Within r2SCAN+D3(BJ), Zn substituting for S (site 2 of 3) in HfS3 (P21/m) (1 in 24) is found to have a lattice constant a of 5.132 Å, a lattice constant b of 3.580 Å, a lattice constant c of 8.956 Å, a mean distance from the doped site to its nearest neighbour of 2.135 Å and a change in volume per atom of 0.254 %. A neutral nitrogen interstitial defect in ScNb₂Rh₉ (P4/mmm, No. 123) (48 atoms per supercell, pure elements as reference) was studied in DFT-PBEsol, where its formation energy equals -0.3 eV. Within DFT-r2SCAN, a neutral Pd vacancy (10-fold site) in Ca2Pd6Ge3 (P31m) (33-atom cell) is found to have a mean outward shift of the defect site's first shell of neighbours of -0.027 Å and a largest shift of a host atom of 0.123 Å. Within DFT-PBEsol, YCrPt₆ (P4/mmm, No. 123) is found to have a density of states within about 0.4 eV of the Fermi level of 0.948 states/eV per atom, a spin polarisation near the Fermi level of 45.05 % and a largest spin moment on one atom of 2.567 μB. NbGeAs (P4/nmm, No. 129) was studied in DFT-HSE06, where its density of states within about 0.2 eV of the Fermi level equals 0.227 states/eV per atom. The (112̄0) surface plane of Cr₃N (P6₃22, No. 182) (4.6-Å-thick slab) was studied in HSE12s, where its work function equals 4.2 eV. Antimony on the tin site (7-fold site) in Co₃Sn₇ (Im3̄m, No. 229) (1/28 substitution) was studied in DFT-PBEsol, where its density of states within about 0.4 eV of the Fermi level equals 0.485 states/eV per atom. Within DFT-r2SCAN, wurtzite GaP (P63mc) is found to have a computed widest gap near the Fermi level of 1.727 eV and a computed gap between filled and empty levels of 1.727 eV. When GaP (P63mc) is measured, the band gap is 2.19 eV (nanostructure, film, 10 K, photoluminescence excitation). The (110) surface plane of ZrPd₂In (Fm3̄m, No. 225) (6.9-Å-thick slab) was studied in PBEsol+DMFT, where its largest lasting moment of a d shell in the paramagnet equals 0.010 μB, its largest instantaneous moment of a d shell equals 0.786 μB and its mass enhancement of the quasiparticles equals 1.010. Within DFT-r2SCAN, gadolinium on the barium site in scheelite-type BaWO₄ (I4₁/a, No. 88) (12.5% Gd-doped) (remark: doubtful: the cells may differ in a second way, such as a distortion that only some of them made, so their differences needn't come from the stated change) is found to have a computed widest gap near the Fermi level of 4.367 eV and a computed gap between filled and empty levels of 0.000 eV. Within DFT-HSE06, Sn substituting for Ga (site 1 of 3) in In3Ga3P5As (Pm) (1 in 6) is found to have a computed gap between filled and empty levels of 0.000 eV. The (001) surface plane of BiGaO₃ (Pnma, No. 62) (10.8-Å-thick slab) was studied in SCAN+rVV10 (remark: doubtful: it includes the strain energy of another functional's geometry), where its surface energy equals 0.9 J/m2.